Simulation summary

HISS predicts that Fe2PdAl2B2 (space group Cmmm) (-2.4% biaxial strain in the (001) plane) has a theoretical band gap Eg of 0.00 eV.
GGA-PBEsol gives ScGa2BN4 (space group R3m) (on the lattice of ScAl2BN4) an electron band mass of 0.29 m₀.
MACE-MPA-0 (machine-learned potential) predicts that CoGeNiSi (space group No. 6) (-1% biaxial strain in the (001) plane) has a volume per atom of 12.5 Å³ per atom.
r²SCAN gives Ag3InPd3Sb (space group No. 44) (-2.4% biaxial strain in the (010) plane) a unit cell dimension a of 4.675 Å, a cell length b of 4.911 Å, a unit-cell parameter c of 11.94 Å, a volumetric mass density of 10.65 g/cm3, a mean nearest-neighbour distance of 2.734 Å and a minimum first-shell distance around Pd of 2.712 Å.
PET-OMat-S+D3(BJ) (machine-learned potential) gives Li2Mn2NiO6 (space group No. 146) a bulk elastic modulus of 103 GPa.
SevenNet-l3i5 (machine-learned potential) predicts that CuZr (space group No. 8) (-1.5% uniaxial strain along [001]) has a volume per atom of 17.6 Å³ per atom.
HSE predicts that BaMg2Si2Sr (space group No. 99) (-1.2% uniaxial strain along [100]) has an average DOS within approximately ±0.2 eV of the Fermi level of 0.045 states/eV per atom.
r²SCAN gives Al2GeO6Zn (space group No. 123) a theoretical band gap Eg of 0.00 eV.
r2SCAN+rVV10 predicts that CdSn3O4 (space group P4mm) (on the lattice of MgSn3O4) has an average DOS within approximately ±0.4 eV of the Fermi level of 0.131 states/eV per atom.
HSE06+D3 gives C6H4BrNO3 (space group No. 14) a minimum first-shell distance around C of 1.076 Å and a maximum first-shell C–neighbour separation r_max of 1.408 Å.
r²SCAN predicts that Al2Ga3P4Sb (space group No. 160) has a unit cell dimension a of 3.955 Å, a unit-cell parameter c of 48.52 Å, a volumetric mass density of 3.857 g/cm3, a mean nearest-neighbour distance of 2.385 Å, a minimum first-shell distance around Ga of 2.350 Å and a maximum first-shell Ga–neighbour separation r_max of 2.639 Å.
r²SCAN predicts that Mg2Ni (space group No. 225) has a lowest zone-center optical phonon frequency (negative if imaginary) of 211.2 cm^-1.
LDA predicts that rock-salt CdO (+0.75% uniaxial strain along [001]) has a volume per atom of 12.6 Å³ per atom. As measured, unstrained CdO (Fm-3m) has a volume of 12.95 Å³/atom (diffraction).
vdW-DF2 predicts that Al2In6O (space group No. 225) has an average DOS within approximately ±0.2 eV of the Fermi level of 0.628 states/eV per atom.
rev-vdW-DF2 predicts that CdCl2SSr (space group No. 10) has a theoretical Eg (direct) of 1.692 eV.
r2SCAN+D3(BJ)-ATM gives C7H8Cl2O4 (space group No. 5) (at 2 GPa) an electron band mass of 4.46 m₀.
HSE predicts that Al2SeS (space group P2/m) (remark: doubtful: it includes the strain energy of another functional's geometry) has a formation energy from the elements of -0.85 eV/atom.
HSE gives Ga3BN3P (space group Cm) (at 9 GPa) (remark: doubtful) a theoretical band gap Eg of 0.54 eV.
GGA-PBEsol gives LiRhSnTi (space group No. 216) a bulk elastic modulus of 142 GPa.
TPSS gives As2CsMg3PZn (space group No. 25) a theoretical Eg (direct) of 1.230 eV.
GGA-PBEsol gives CaFe4Sb12 skutterudite (spins ferromagnetic) a theoretical band gap Eg of 0.00 eV. Experimentally, CaFe4Sb12 (filled skutterudite, Im-3) has a band gap of 0 eV (a metal, no gap).
DD-r2SCANH gives alpha-CF4 (at 2 GPa) a theoretical band gap Eg of 17.33 eV.
r2SCAN+SOC predicts that BaBi2 (space group No. 11) has a formation energy from the elements of -0.81 eV/atom.
HISS+SOC predicts that GaNTi2 (space group No. 194) (+1.6% uniaxial strain along [1-100]) has an average DOS within approximately ±0.2 eV of the Fermi level of 0.328 states/eV per atom.
r²SCAN predicts that C3KMnN3 (space group No. 225) has a net magnetic moment μ of 0.12 μ_B/atom.
HSE06+D3 predicts that Bi2Se3 (space group C2/m) has a volume per atom of 29.3 Å³ per atom. In experiments on Bi2Se3 (R-3m), the volume is 28.38 Å³/atom (diffraction).
HSE predicts that AgBaBi2Cu (space group No. 129) has an average DOS within approximately ±0.2 eV of the Fermi level of 0.300 states/eV per atom.
PET-OMat-S (machine-learned potential) gives AlFe2 (space group No. 164) a Voigt–Reuss–Hill shear modulus of 73.70 GPa, an E_VRH of 186.5 GPa, a single-crystal elastic constant C11 of 271.2 GPa, a single-crystal elastic constant C12 of 86.04 GPa, a single-crystal elastic constant C13 of 41.02 GPa and a single-crystal elastic constant C33 of 312.7 GPa.
rVV10 predicts that C18H10Cl2O2S2 (space group No. 2) (-1.5% uniaxial strain along [100]) has a volume per atom of 10.9 Å³ per atom. As measured, unstrained C18H10Cl2O2S2 (P-1) has a volume of 11.20 Å³/atom (130 K, diffraction).
TASK gives AgKO2 (space group No. 47) (-3% biaxial strain in the (001) plane) a theoretical band gap Eg of 1.38 eV.
PET-OMAD-S (machine-learned potential) gives Ga3InP3Sb (space group No. 156) a volume per atom of 23.4 Å³ per atom.
LAK predicts that Sn2Nb2O7 (space group C2/m) has a theoretical band gap Eg of 1.87 eV. Experimentally, Sn2Nb2O7 (Fd-3m) has a band gap of 2.3 eV (powder, diffuse reflectance absorption edge).